r2SCAN+D3(BJ)-ATM run on Zr2Pd2LiAg in No. 38 finished: density of states within about 0.2 eV of the Fermi energy = 0.441 states/eV per atom
HISS+SOC run on VMo7 in P4/mmm finished: density of states within about 0.2 eV of the Fermi energy = 0.478 states/eV per atom
r2SCAN run on YNiSiN in P4/nmm, on the lattice of LaNiSiN finished: density of states within about 0.2 eV of the Fermi energy = 0.426 states/eV per atom
HSE06 run on Y3Au2Ga in P4/mmm finished: density of states within about 0.2 eV of the Fermi energy = 0.435 states/eV per atom, polycrystalline shear modulus in the Voigt-Reuss-Hill approximation = 39.21 GPa, E_Hill = 101.0 GPa, elastic stiffness c11 = 121.0 GPa, elastic stiffness c12 = 58.29 GPa, elastic stiffness c13 = 57.98 GPa
LDA run on delafossite PdCoO2 in No. 166 finished: density of states within about 0.2 eV of the Fermi energy = 0.168 states/eV per atom, average electron speed at the Fermi level = 5.123 10⁵ m/s
r2SCAN+SOC run on ordered HfIn0.5Ga0.5 in No. 123 finished: density of states within about 0.2 eV of the Fermi energy = 0.610 states/eV per atom
LAK run on RuCuGa in P4/nmm finished: density of states within about 0.2 eV of the Fermi energy = 0.579 states/eV per atom
GAM run on SrZrAu2Zn2 in P-3m1 finished: density of states within about 0.2 eV of the Fermi energy = 0.645 states/eV per atom
rev-vdW-DF2 run on Sn3Si6C in No. 44, +2% biaxial strain parallel to (001) finished: density of states within about 0.2 eV of the Fermi energy = 0.152 states/eV per atom, energy relative to the unstrained structure = 7.114 meV per atom, avg. in-plane stress (+ = tension) = 2.413 GPa
BLYP run on YPdZnGa2 in No. 119 finished: density of states within about 0.2 eV of the Fermi energy = 0.537 states/eV per atom
HSEsol run on Cu4PtAl5 in No. 123 finished: density of states within about 0.2 eV of the Fermi energy = 0.188 states/eV per atom
PBEsol run on La2Pt2Al in No. 71, lattice fixed to that of La2Ni2Al finished: density of states within about 0.2 eV of the Fermi energy = 0.638 states/eV per atom
LDA run on TiCu in No. 51 finished: density of states within about 0.2 eV of the Fermi energy = 1.354 states/eV per atom, average electron speed at the Fermi level = 2.023 10⁵ m/s, spin polarisation in the vicinity of the Fermi level = 3.42 %, largest atomic spin magnetic moment = 0.137 Bohr magnetons
BEEF-vdW run on W2Ge in No. 164 finished: density of states within about 0.2 eV of the Fermi energy = 0.561 states/eV per atom, average electron speed at the Fermi level = 5.627 10⁵ m/s, directionally averaged bare plasma frequency = 6.078 eV, intraband plasma frequency ωp (E ∥ ab) = 5.115 eV, Drude ħω_p (c-axis component) = 7.647 eV, direction-averaged ρλ = 9.571 10⁻¹⁶ Ω m²
HSE06 run on TaIr2Cu in No. 123, lattice fixed to that of TaCo2Cu finished: density of states within about 0.2 eV of the Fermi energy = 0.108 states/eV per atom
optB86b-vdW run on Ba2SrRuO6 in No. 87 (remark: not the ground state) finished: density of states within about 0.2 eV of the Fermi energy = 0.549 states/eV per atom, spin polarisation in the vicinity of the Fermi level = 89.64 %, largest atomic spin magnetic moment = 1.235 Bohr magnetons
r2SCAN+SOC run on IrNiSi2 in No. 26 finished: density of states within about 0.2 eV of the Fermi energy = 0.305 states/eV per atom
r2SCAN-L run on Ta2Cu2Si2AsP in P4mm finished: density of states within about 0.2 eV of the Fermi energy = 0.381 states/eV per atom
vdW-DF-cx run on L12 Fe3Ga in No. 221, sheared by +4.5% between the [001] and [110] axes finished: density of states within about 0.2 eV of the Fermi energy = 0.571 states/eV per atom, average electron speed at the Fermi level = 2.650 10⁵ m/s, spin polarisation in the vicinity of the Fermi level = -5.94 %, largest atomic spin magnetic moment = 2.303 Bohr magnetons, energy relative to the unstrained structure = 9.731 meV per atom, shearing stress (τ) = 5.926 GPa; vs experimental value: unstrained Fe3Ga (Fm-3m): ordered moment 1.7 μB (for Fe)
r2SCAN run on Sc2TiN in No. 71 finished: density of states within about 0.2 eV of the Fermi energy = 0.723 states/eV per atom, average electron speed at the Fermi level = 2.509 10⁵ m/s, directionally averaged bare plasma frequency = 2.930 eV, direction-averaged ρλ = 18.04 10⁻¹⁶ Ω m²
GAM run on L12 Pt3Cd, -0.8% biaxial strain parallel to (001) finished: density of states within about 0.2 eV of the Fermi energy = 1.032 states/eV per atom, average electron speed at the Fermi level = 3.767 10⁵ m/s, energy relative to the unstrained structure = 1.107 meV per atom, avg. in-plane stress (+ = tension) = -1.227 GPa
LDA run on HfSe3 in No. 11, (001)-plane biaxial strain: -1.5%, cell clamped out of plane finished: density of states within about 0.2 eV of the Fermi energy = 0.102 states/eV per atom
HSE06 run on ThCr2Si2-type SrCo2Si2, +1% biaxial strain parallel to (001) finished: density of states within about 0.2 eV of the Fermi energy = 0.206 states/eV per atom, energy relative to the unstrained structure = 2.245 meV per atom, avg. in-plane stress (+ = tension) = 2.297 GPa
PBEsol run on La2Rh4NiPdB2 in No. 139, -1.5% axial strain in the [001] direction finished: density of states within about 0.2 eV of the Fermi energy = 0.145 states/eV per atom, energy relative to the unstrained structure = 2.476 meV per atom, applied uniaxial stress (σ > 0 for tension) = -3.598 GPa